Calculated properties

B1 MgO, +3% [111] uniaxial strain, lateral dimensions fixed / B3LYP / computed direct band gap: 6.276 eV [experimental value: unstrained MgO (Fm-3m): band gap 7.83 eV]
trigonal Al3PAsSb (No. 156), at a pressure of 8 GPa / PBE / cell volume per atom: 22.3 Å3/atom
rhombohedral PbSiPAs (No. 160), at a pressure of 8 GPa / rev-vdW-DF2 / a-axis length: 3.308 Å / cell length c: 26.53 Å / density: 6.761 g cm⁻³ / average nearest-neighbour interatomic distance: 2.379 Å / minimum first-shell coordination distance d_min of P: 2.207 Å / longest center-to-vertex distance in the P coordination polyhedron: 2.207 Å
hexagonal Ni6Sr2BaO12 (No. 174) / PBE+U / E_form: -1.53 eV atom⁻¹
monoclinic Ga8Te3Se3S2 (No. 6) / PBE+D3 / hole effective mass (harmonic mean over directions): 0.224 mₑ
trigonal CrTi2N3 (No. 164) / SevenNet-0 (machine-learned potential) / cell volume per atom: 9.5 Å3/atom
orthorhombic ZrCaSi2 (No. 38) / PET-OMat-S (machine-learned potential) / cell volume per atom: 20.2 Å3/atom
L10 FeNi / EAM (force field) / cell volume per atom: 11.3 Å3/atom [experimental value: volume 11.49 Å³/atom (diffraction)]